body-centered cubic gold
functional: r2SCAN
mean atomic volume: 17.7 Å³/atom
measured: Au (Fm-3m): volume = 16.88 Å³/atom (293 K, diffraction)